Computed values

formula, symmetry, case, theory, remark, result, experimental value
monoclinic Hg2MnTe3, Cm, shear strain of +1.5% between the [010] and [001] directions, LDA, -, avg. NN distance rNN 2.690 Å; shortest bond length from Mn to its first coordination sphere 2.610 Å; longest Mn bond length in the first coordination shell 2.665 Å, -
Ba2SrPbO, P4/mmm, +3.6% biaxial strain in the (001) plane, PBE, -, lowest zone-center optical phonon frequency (negative if imaginary) 31.90 cm^-1, -
tetragonal NbRu2Ta, P4/mmm, +0.75% isotropic strain within the (001) plane, PET-OMAD-S (machine-learned potential), -, cell volume per atom 16 Å³ per atom, -
chalcopyrite lithium indium telluride, -, -, PET-OMat-S (machine-learned potential), -, c44 12.57 GPa; Poisson's ratio (Hill) 0.327; polycrystalline P-wave velocity 2.742 km s⁻¹; transverse elastic wave velocity in the polycrystal 1.389 km s⁻¹; Debye temperature derived from elastic moduli 142.9 K, -
pyrochlore Lu2Ge2O7, Fd-3m, -, PBE, -, ΔHf -2.7 eV atom⁻¹, -
PbZnS2, R-3m, -, HSE06, -, "theoretical direct gap Eg,dir 1.476 eV", -
Fe2P-type GePt2, -, uniaxial [1-100] strain of +0.75%, PET-OMAD-S (machine-learned potential), -, E_strained − E_unstrained 0.276 meV per atom; uniaxial stress σ (positive in tension) 0.693 GPa, -
boron nitride, -, 2D slab, r2SCAN, -, theoretical band gap 5.2 eV, -
MoSi7C8, R3m, at 6 GPa, r²SCAN+rVV10, -, theoretical band gap 0.0 eV, -
orthorhombic lithium orthoplumbate, Cmcm, -, MACE-MPA-0 (machine-learned potential), -, cell volume per atom 12 Å³ per atom, volume 10.99 Å³/atom (diffraction)
tetragonal As4Ga5P, I-4, -, MACE-MPA-0 (machine-learned potential), -, lowest zone-center optical phonon frequency (negative if imaginary) 88.11 cm^-1, -
trigonal Mo2S6W, P3m1, -, GFN1-xTB (tight binding), doubtful: it relaxed to a cell whose proportions differ from the given one's by over 8%, theoretical band gap 0.8 eV, -